Calculated properties

We ran PW91 on Li2BiNbO6 (R-3, #148) and found that its mean electron effective mass is 0.72 electron masses.
We ran PBEsol on Hf2ZrSiO8 (C222, #21) and found that its formation energy is -3.30 eV per atom.
We ran PBEsol on AgSi4 (Fmmm, #69) and found that its density of states within about 0.4 eV of the Fermi level is 0.312 states/eV per atom and its highest zone-centre vibration of the computed cell is 458.7 cm⁻¹.
When Ni (Fm-3m) at ambient pressure is measured, the volume is 10.94 Å³/atom (diffraction). We ran r2SCAN on fcc nickel (at 12 GPa) and found that its volume is 10.0 Å³ per atom.
We ran MACE-MPA-0 (machine-learned potential) on RbFeCl3 (P63/mmc, #194) ((0001) biaxial strain, ε = +2%) and found that its volume is 27.3 Å³ per atom.
When SnGe3Te4 (Cmmm, #65) is calculated with PBE, the density is 6.159 g/cm³, the mean distance to the nearest neighbour is 3.020 Å, the lattice constant a is 8.651 Å, the lattice constant b is 12.23 Å, the lattice constant c is 4.318 Å and the mean distance from the Te site to its 6 nearest neighbours is 3.057 Å.
We ran HSE06 on In2GaAsSb2 (Imm2, #44) ((010) biaxial strain, ε_∥ = +3.6%, ε_⊥ = 0) and found that its calculated band gap is 0.00 eV.
When BaGeO3 (barium germanate) (Amm2, #38) is calculated with MACE-MPA-0 (machine-learned potential), the bulk modulus is 65 GPa.